hybrid DFT (HSE06) predicts that ScNbO4 [C2/m] (on the lattice of AlNbO4) has a calculated smallest direct gap of 5.527 eV. Experimentally, unstrained ScNbO4 (monoclinic wolframite-type, P2/c) has a band gap of 4.8 eV (powder, UV-vis diffuse reflectance).

DFT-PBEsol predicts that Ti4GaSnN2 [P-6m2] has a bulk modulus of 166 GPa.

SCAN predicts that Li$_4$Mg$_3$ZnAs$_4$ (lithium magnesium zinc arsenide) [P$\bar{4}$3m, no. 215] has a formation energy of -0.78 eV per atom.

DFT-PBEsol predicts that NaAg$_3$HfSe$_4$ (sodium silver hafnium selenide) [P$\bar{4}$3m, no. 215] has an electron effective mass of 0.24 electron masses.